Calculated properties

Task: estimate the DFT-r2SCAN result for Tl3Fe4F13 [I4/mmm] (remark: the magnetic order is undecided).
Answer: largest atomic magnetic moment 3.67 μB, μ_0M 0.00 T, Fermi-level spin polarization magnitude 0.0 % and energy of the lowest non-ferromagnetic order relative to the ferromagnetic state -2 meV per magnetic atom

Q: What does r2SCANh give for CuBe2GaSe4 [I-42m]?
A: The net spin moment is 0.0 Bohr magnetons per atom.

Q: What does DFT-r2SCAN give for Y13Ni2Ga4 [Immm] (no spin)?
A: The density is 4.94 g/cm^3, the energy of cohesion is 4.20 eV per atom and the total DOS at the Fermi energy is 1.28 per eV per atom.

Q: What does DFT-PBE give for CrI2 [Pmmn]?
A: The density is 4.27 g/cm^3, the energy above the convex hull of competing phases is 92 meV per atom and the energy of cohesion is 2.54 eV per atom.
Experimentally, CrI2 (phase not stated) has a density of 5.2 g/cm³ and a cohesive energy of 2.65 eV per atom (heats of formation).

Q: What does DFT-PBE give for Ni2In-type MnNiGa?
A: The formation energy from the elements is -0.2 eV per atom.

Q: What does DFT-r2SCAN give for Zr2NH [P3m1]?
A: The formation energy from the elements is -1.3 eV per atom.

Task: estimate the DFT-r2SCAN result for TaNiIr [P2_1/m].
Answer: formation energy from the elements -0.5 eV per atom

Q: What does r2SCAN+rVV10 give for ordered K1.5Na0.5PtAs2 [Pmmn]?
A: The formation energy from the elements is -0.6 eV per atom.

Task: estimate the DFT-r2SCAN result for PbMnO3 [Pnnm].
Answer: density 7.61 g/cm^3, energy above the convex hull of competing phases 106 meV per atom and energy of cohesion 4.58 eV per atom

Q: What does r2SCAN, with a core hole give for CaLuPd6Ge [P2_1/m] (element: Pd)?
A: The mean Pd 3d5/2 core-level binding energy from core-hole calculations is 336.25 eV and the range of Pd 3d5/2 core-level binding energies across sites is 0.16 eV.

Task: estimate the DFT-r2SCAN result for Ba2NdZn6 [Imma].
Answer: density 5.92 g/cm^3 and total DOS at the Fermi energy 0.643 per eV per atom

Task: estimate the r2SCAN+rVV10 result for AcFe2P2 [I4/mmm].
Answer: net spin moment 0.0 Bohr magnetons per atom

Q: What does r2SCAN+rVV10 give for BaPdTeO5 [Imma]?
A: The incompressibility is 115 GPa.

Q: What does DFT-r2SCAN give for GdYF6 [Pmc2_1] (remark: the magnetic order is undecided)?
A: The net spin moment is 0.9 Bohr magnetons per atom.

Q: What does DFT-r2SCAN give for LaCoSi [I4_1md] (no spin)?
A: The formation energy from the elements is -0.5 eV per atom.

Q: What does r2SCANh give for Tl2P2S6 [Immm]?
A: The mean atomic volume is 26 Å³/atom.
Experimentally, it has a volume of 24.65 Å³/atom (diffraction).

Task: estimate the DFT-r2SCAN result for V2MnSi2 [P4/mbm].
Answer: density 5.46 g/cm^3, energy above the convex hull of competing phases 37 meV per atom, energy of cohesion 4.88 eV per atom and total DOS at the Fermi energy 0.25 per eV per atom

Q: What does r2SCAN+rVV10 give for Tl2NiVCl6 [Fm-3m]?
A: The formation energy from the elements is -1.3 eV per atom.

Q: What does DFT-r2SCAN give for ScV2GeB4 [P3m1]?
A: The largest atomic magnetic moment is 0.32 μB, the μ_0M is 0.00 T, the Fermi-level spin polarization magnitude is 0.0 % and the energy of the lowest non-ferromagnetic order relative to the ferromagnetic state is -2 meV per magnetic atom.

Q: What does DFT-HSE06 give for Bi2AlI5 [P21/m]?
A: The computed minimum direct energy gap is 1.81 eV.

Task: estimate the DFT-HSE06 result for Mg3As2Cl12 [Cm].
Answer: computed minimum direct energy gap 5.14 eV

Q: What does LAK give for NaBeP [P4/nmm]?
A: The mean atomic volume is 16 Å³/atom.

Q: What does r2SCAN+rVV10 give for CaBe(OH)4 [Cc]?
A: The mean atomic volume is 8 Å³/atom.

Task: estimate the DFT-PBE result for BaB3C3 [Pm-3n].
Answer: mean atomic volume 9 Å³/atom